Computed values

[HSE06] CsNiGaF6 [Imma]: calculated E_gap = 5.94 eV
[HSE06] dysprosium bismuthide [Fm-3m, #225] (remark: 4f levels left out): calculated E_gap = 0.00 eV; vs expt.: band gap = 0 eV (metallic, no gap)
[HSE06] calcium titanate-type magnesium aluminate: calculated E_gap = 7.13 eV
[r2SCAN] Zr₂FeRu₅B₂ [P4/mbm, #127]: calculated E_gap = 0.00 eV
[HSE06] C₃₂H₂₀N₄ [P-1, #2]: calculated E_gap = 2.30 eV
[r2SCAN+rVV10] InSnPo [R-3m]: calculated E_gap = 0.00 eV
[HSE06] Tl₂Sn(BO₃)₂ [R-3m, #166]: calculated E_gap = 4.66 eV
[r2SCAN] Sc₃Cu₄Si₂ [P-62m, #189]: calculated E_gap = 0.00 eV
[HSE06] Fr₃Cd₂Cl₇ [I4/mmm, #139]: calculated E_gap = 3.82 eV
[HSE06] CuInSnSe₄ [Imma, #74]: calculated E_gap = 0.52 eV; vs expt.: CuInSnSe4 (tetragonal): band gap = 0.71 eV
[r2SCAN+rVV10] LiPuBr₅ [C2/c, #15]: calculated E_gap = 0.83 eV
[HSE06] TiSe₂O₅ [C2/c, #15]: calculated E_gap = 2.79 eV